Simulation summary

hybrid DFT (HSE06) run on HORb [P21/m], -0.75% equibiaxial strain in (010) finished: calculated minimum direct band gap = 5.104 eV
TPSS run on CHf4N3 [Cmmm], +1% equibiaxial strain in (100) finished: electronic density of states near the Fermi level (within about 0.2 eV) = 0.251 states/eV per atom
PET-OMAD-S+D3(BJ) (machine-learned potential) run on chalcopyrite AgGaS2 [I-42d], -1% equibiaxial strain in (001) finished: average volume per atom = 20 Å³ per atom [experiment: unstrained AgGaS2 (I-42d): volume 21.30 Å³/atom (diffraction)]
DFT (PBE) run on BRe3 [Cmcm], [010] axis strained by +3%, remaining dimensions unchanged finished: average nearest-neighbor distance = 2.263 angstrom, shortest Re–neighbor distance in the first coordination shell = 2.249 angstrom, longest Re–neighbour distance in the first coordination sphere = 2.277 angstrom